Calculated properties

Task: estimate the PBE+D3(BJ) result for a sheet of Ga2SeS in P63mc (4 layers) (remark: doubtful).
Answer: ionization potential 5.89 eV

Q: What does HSE06@PBE give for a nanosheet of CdTeMoO6 in #113 (thickness of 2 layers)?
A: The ionization potential is 8.86 eV.

Task: estimate the HSE06@PBE result for the (010) surface of orthorhombic ZnSb in Pbca (11.7 Å film).
Answer: ionization potential 4.72 eV

Q: What does PBEsol give for the (100) facet of RbNaLi2O2 in #31 (film thickness 3.4 Å)?
A: The ionization potential is 2.89 eV.

Task: estimate the PBE result for the (100) surface of BaCu2S2 in I4/mmm (5.8 Å film).
Answer: ionization potential 3.53 eV

Task: estimate the r2SCAN+D3(BJ) result for a nanosheet of AlCl3 in #12 (1-layer).
Answer: ionization potential 8.27 eV

Q: What does PBE+D3 give for the (001) facet of GeSiO4 in #113 (film thickness 11.2 Å)?
A: The ionization potential is 6.27 eV.

Q: What does LDA give for the (001) facet of molybdomenite (PbSeO3) (film thickness 19.2 Å)?
A: The ionization potential is 6.07 eV.

Task: estimate the PW91 result for the (010) facet of SnPbSi3CGe4 in #8 (film thickness 3.9 Å).
Answer: ionization potential 4.82 eV

Task: estimate the PBE result for a slab model of the (100) surface of TaPO5 (with a thickness of about 10 Å, orientation given in the ordered crystal's own axes).
Answer: ionization potential 7.31 eV

Task: estimate the HSE06@PBE result for the (0001) surface of SnO2 in P3221 (10.4 Å film).
Answer: ionization potential 8.71 eV
As measured, SnO2 (rutile, P42/mnm) has an ionisation energy of 8.5 eV.

Task: estimate the LDA result for the (110) surface of SnSeS in Imma (8.0 Å film).
Answer: ionization potential 5.96 eV

Q: What does WC give for substitutional In on the Ir site (InIr) in a sheet of CoIrCl6 (1-in-4 replacement)?
A: The ionization potential is 6.39 eV.

Q: What does HSE06@PBE give for the (11-20) surface of CdMgTe2 in P3m1 (9.1 Å film)?
A: The ionization potential is 6.09 eV.

Task: estimate the PBE result for the (101) facet of Bi2O2Se in #139 (film thickness 11.2 Å).
Answer: ionization potential 4.55 eV
Experiment gives Bi2O2Se (I4/mmm) an ionisation energy of 5.1 eV (n-type, valence band level).

Q: What does rev-vdW-DF2 give for a nanosheet of 1T-HfS2 (thickness of 3 layers)?
A: The ionization potential is 6.55 eV.